Calculated properties

Crystal  Space group  Case  Functional  Remark  Result  lab value
CrN (chromium mononitride)  P-62m, #189  -  HSE06  -  volume 9 Å³ per atom  CrN (Fm-3m): volume 8.92 Å³/atom (diffraction)
PdAu3  Imm2  -  EAM (force field)  -  highest zone-centre vibration of the computed cell 147.8 cm⁻¹; energy of mixing from Pd and Au in the P63/mmc structure -23.99 meV/atom  -
KMgBiCl6 (potassium magnesium bismuth chloride)  P312, #149  -  r2SCAN+D3(BJ)-ATM  -  volume 29 Å³ per atom  -
intermetallic SrMg2Ag3  P6/mmm, #191  -  PBEsol  -  volume 22 Å³ per atom  -
Ca4ZnSe5 (calcium zinc selenide)  I-4m2, #119  -  PBEsol  -  volume 32 Å³ per atom  -
4H-germanium  -  (11-20) in-plane biaxial strain of +3.6%, no out-of-plane cell relaxation  GFN1-xTB (tight binding)  -  energy relative to the unstrained cell 28.53 meV/atom; mean in-plane stress, positive in tension 4.683 GPa  -
intermetallic Au5Pd  P4/mmm, #123  -  MACE-MPA-0 (machine-learned potential)  -  volume 18 Å³ per atom  -
LaAuZnSb2  P3m1  -  HSE06  without LO-TO splitting  highest zone-center phonon frequency 178 cm⁻¹  -